## Zr2Si3C3Sn2 (P3m1), at 6 GPa
PET-OMAD-S (machine-learned potential) results
volume: 15.4 Å³/atom

## HgZn5S6 (P3m1, #156)
PBEsol+U results
mean electron mass: 0.19 m_e

## CrFePtPd (Pmm2, #25)
DFT (r2SCAN) results
density of states within about 0.4 eV of the Fermi level: 0.726 states/eV per atom
largest spin moment on one atom: 3.212 μB

## TiMoN2 (P-6, #174)
DFT-PBE results
remark: doubtful
density of states within about 0.4 eV of the Fermi level: 0.239 states/eV per atom

## Co3Pd (Imm2, #44), spins alternating (100) planes
LDA (VWN) results
remark: doubtful: it includes the strain energy of another functional's geometry
energy relative to the ferromagnetic start: 244.1 meV per Co atom

## ordered Cs0.6Rb0.4Cl (P4/mmm, #123)
DFT-PBEsol results
remark: doubtful
hole mass (harmonic mean over directions): 1.736 m_e

## layered Li2MnO3 (C2/m)
HSE03 results
calculated smallest direct gap: 3.984 eV
largest spin moment on one atom: 2.870 μB
lab value: band gap 2.17 eV (powder, diffuse reflectance), ordered moment 2.29 μB (for Mn, roughly, at 10 K, by neutron diffraction, on a single crystal)

## Sc2CS (P3m1)
PET-OMat-S (machine-learned potential) results
lowest optical phonon at the zone centre (negative if imaginary): 102.2 cm⁻¹

## MoSe2, two-dimensional (2D) nanosheet, +1% uniaxial strain along a shortest lattice vector, other dimensions held
HSE03 results
calculated smallest direct gap: 1.685 eV

## Si2CSn (Pmm2, #25), at 12 GPa
DFT-PBE results
volume: 16.0 Å³/atom

## Li6CSe (R-3m, #166)
SevenNet-l3i5 (machine-learned potential) results
energy of formation: -0.27 eV/atom

## Te (C2/m)
DFT (LDA) results
density of states within about 0.4 eV of the Fermi level: 0.524 states/eV per atom
shear modulus (Hill average): 10.15 GPa
Young's modulus (Hill average): 28.76 GPa
Poisson's ratio (Hill average): 0.417
longitudinal speed of sound in a polycrystal: 3.243 km/s
transverse speed of sound in a polycrystal: 1.226 km/s
lab value: Te (P3121): shear modulus 15.4 GPa; Te (P3221): transverse speed of sound 1.41 km/s (polycrystal, 98% dense, ultrasonic pulse-echo); Te (hexagonal, P3121): Young's modulus 40 GPa, Poisson's ratio 0.33, longitudinal speed of sound 2610 m/s (293 K)

## CsGaSeTe (Pmm2)
SevenNet-l3i5 (machine-learned potential) results
lowest optical phonon at the zone centre (negative if imaginary): 31.38 cm⁻¹

## Li2VTe2 (P-4m2)
DFT-PBE results
density of states within about 0.2 eV of the Fermi level: 0.493 states/eV per atom
spin polarisation near the Fermi level: 99.99 %
largest spin moment on one atom: 2.451 μB

## La2RuAlO6 (P4/mmm, #123)
DFT-PBEsol results
volume: 11.4 Å³/atom

## MgCoO2 (R-3m), at 6 GPa
DFT-PBEsol results
net moment: 0.75 μB/atom

## WTi3O8 (Cmmm, #65)
DFT-PBEsol results
remark: doubtful
density of states within about 0.4 eV of the Fermi level: 0.505 states/eV per atom
spin polarisation near the Fermi level: 4.69 %

## CoPdCu (P-3m1, #164), +0.75% biaxial strain in the (0001) plane
LAK results
calculated band gap: 0.00 eV

## VHfTaSe6 (P3m1, #156), +1.5% biaxial strain in the (0001) plane
PBE+D3(BJ) results
volume: 21.8 Å³/atom

## Ta2Te3S, sheet, on the lattice of Mo2Te3S
DFT-PBEsol results
mean distance to the nearest neighbour: 2.585 Å
height between the outermost atoms: 3.978 Å
mean distance from the Ta site to its 6 nearest neighbours: 2.692 Å

## HfTa7N8 (Cmmm, #65)
DFT-PBEsol results
volume: 10.6 Å³/atom

## ordered Ga1.5Al0.5O3 (Cm, #8), +1.5% uniaxial strain along [001]
MACE-MPA-0 (machine-learned potential) results
energy relative to the unstrained cell: 1.649 meV/atom
uniaxial stress, positive in tension: 3.299 GPa

## MgZn3O4 (P3m1), -2.4% biaxial strain in the (0001) plane
DFT-PBE results
remark: doubtful
static permittivity: 8.6

## Ga2O3 (R3m), on the lattice of Al2O3
DFT (r2SCAN) results
remark: without LO-TO splitting
top optical phonon: 892 cm-1
lab value: unstrained Ga2O3 (monoclinic beta, C2/m): highest zone-centre phonon 766.7 cm⁻¹ (single crystal, 300 K, Raman scattering)

## wurtzite MgTe (P6_3mc, #186)
PBEsol0 results
calculated smallest direct gap: 3.990 eV
lab value: band gap 3.49 eV (β, wurtzite, direct)

## Pb2SnTiO6 (P4mm), started as Cm
DFT-PBEsol results
volume: 13.2 Å³/atom

## TaNbO5 (P2_1/m, #11), -1.2% uniaxial strain along [010]
DFT-PBE results
calculated smallest direct gap: 2.217 eV

## CuIn (R-3m, #166), at 20 GPa
DFT-PBE results
change in volume: -17.15 %

## T′-La2PdO4
DFT (LDA) results
remark: doubtful: it includes the strain energy of another functional's geometry
energy of formation: -2.70 eV/atom

## Bi8Se3Te (P3m1)
PET-OMAD-S (machine-learned potential) results
remark: doubtful: it includes the strain energy of another functional's geometry
energy of formation: -0.17 eV/atom

## Sc2SeTe2, two-dimensional (2D) nanosheet, +1.2% uniaxial strain in its plane, at right angles to a shortest lattice vector
DFT-PBE results
ionization energy: 5.39 eV

## La2TiBiO6 (P4/mmm, #123), at 5 GPa
DFT-PBE results
density of states at the Fermi level: 0.545 states/eV per atom